First-principles data

PBE predicts that MgPb4S4Se [Cm] has a mean atomic volume of 26.3 Å³ per atom.
PBE predicts that tetragonal Ruddlesden-Popper Sr3Hf2O7 [I4/mmm] (+1.2% uniaxial strain along [110]) has a mean atomic volume of 15.0 Å³ per atom.
PBEsol predicts that InSc2N3 [P-3m1] (-2% uniaxial strain along [0001]) has a mean atomic volume of 11.6 Å³ per atom.
MACE-MPA-0 (machine-learned potential) predicts that TiHfLaKO6 [F-43m] has a mean atomic volume of 13.0 Å³ per atom.
PBE predicts that TiC [P63/mmc] has a mean atomic volume of 12.1 Å³ per atom. When TiC (Fm-3m) is measured, the volume is 10.13 Å³/atom (diffraction).
LDA predicts that ZnCdSe2 [R3m] has a mean atomic volume of 24.2 Å³ per atom.
PET-OMat-S (machine-learned potential) gives CuNi2Mn [Cmmm] (+0.5% uniaxial strain along [100]) (remark: doubtful: it relaxed to a cell whose proportions differ from the given one's by over 8%) a mean atomic volume of 11.6 Å³ per atom.
PBEsol predicts that NbTaP2 [Imm2] (+2% biaxial strain in the (100) plane) has a mean atomic volume of 15.9 Å³ per atom.
SevenNet-0 (machine-learned potential) gives Ti3Hf2N5 [C2/m] (-1.6% biaxial strain in the (001) plane) a mean atomic volume of 10.4 Å³ per atom.
PBEsol gives Zn3CdSe2Te2 [Pm] a mean atomic volume of 26.4 Å³ per atom.
r2SCAN gives Mo4Ti [R-3m] (at 2 GPa) a mean atomic volume of 16.0 Å³ per atom.
MACE-MPA-0 (machine-learned potential) gives Au6GaAlF12 [R-3m] (at 20 GPa) a mean atomic volume of 12.2 Å³ per atom.
GFN1-xTB (tight binding) predicts that MnP-type NiSi [Pnma] (-1% biaxial strain in the (001) plane) (remark: doubtful: it relaxed to a cell whose proportions differ from the given one's by over 8%) has a mean atomic volume of 13.8 Å³ per atom. In the lab, unstrained NiSi (Pnma) shows a volume of 12.10 Å³/atom (diffraction).
EAM (force field) predicts that Al10MoW [P312] has a mean atomic volume of 17.0 Å³ per atom.
PBEsol gives Ti3ZrO8 [Immm] (-1% biaxial strain in the (001) plane) a mean atomic volume of 10.8 Å³ per atom.
SevenNet-0+D3(BJ) (machine-learned potential) gives orthorhombic MgSiN2 [Pna21] a mean atomic volume of 10.6 Å³ per atom.
PBEsol predicts that In2CuGeO6 [P-6m2] (+1.2% biaxial strain in the (0001) plane) has a mean atomic volume of 11.8 Å³ per atom.
PET-OMAD-S (machine-learned potential) gives ScAlO3 [R32] (-1.5% biaxial strain in the (10-10) plane) a mean atomic volume of 9.9 Å³ per atom. Measurements on unstrained ScAlO3 (Pnma) find a volume of 9.30 Å³/atom (293 K, diffraction).
vdW-DF-cx predicts that gamma-AlTi has a mean atomic volume of 15.9 Å³ per atom.
r2SCAN predicts that GeSc2Se2Te2 [I-4m2] (+0.75% uniaxial strain along [100]) has a mean atomic volume of 26.8 Å³ per atom.
PET-OMat-S (machine-learned potential) gives Sn2EuBaO6 [P4/mmm] a mean atomic volume of 14.3 Å³ per atom.
PET-OMat-S (machine-learned potential) predicts that Si3C2Ge [P3m1] has a mean atomic volume of 13.2 Å³ per atom.
PET-MAD-S 1.6 (machine-learned potential) gives SnCuAg2 [P-6m2] a mean atomic volume of 18.2 Å³ per atom.
PBE predicts that MnKRbF4 [I4mm] (+3% biaxial strain in the (100) plane) has a mean atomic volume of 18.8 Å³ per atom.
LDA predicts that CuPt-ordered AlGaAs2 has a mean atomic volume of 22.4 Å³ per atom.
PBE+U gives Ni4B6O15 [R3] a mean atomic volume of 11.1 Å³ per atom.
PBEsol gives AlCuCoHf [Pmm2] a mean atomic volume of 14.1 Å³ per atom.
PBE predicts that In2YN3 [Immm] has a mean atomic volume of 13.6 Å³ per atom.
PBEsol predicts that GaCuSe2 [Pmn21] (+1% biaxial strain in the (100) plane) has a mean atomic volume of 22.4 Å³ per atom. In experiments on unstrained GaCuSe2 (I-42d), the volume is 21.76 Å³/atom (293 K, diffraction).
SevenNet-0+D3(BJ) (machine-learned potential) predicts that PbHfMgSrO6 [Pmm2] has a mean atomic volume of 14.8 Å³ per atom.
PET-OMat-S (machine-learned potential) gives CuAgLa2Si2 [P-6m2] a mean atomic volume of 22.7 Å³ per atom.
PBEsol gives ZrNb3CN3 [Pm] (-1.2% biaxial strain in the (001) plane) a mean atomic volume of 10.7 Å³ per atom.